Computed values

compound	symmetry	method	formation energy [eV per atom]	measured
Ti3HfN	No. 221	r²SCAN	-0.76	-
Pb3Zr5	No. 193	r²SCAN	-0.38	formation enthalpy -404.8 kJ/mol (high-temperature direct synthesis calorimetry)
Mn2BaO4	No. 60	r2SCAN+U	-2.39	-
TaCu2LaBa2O8	No. 123	HSE	-2.49	-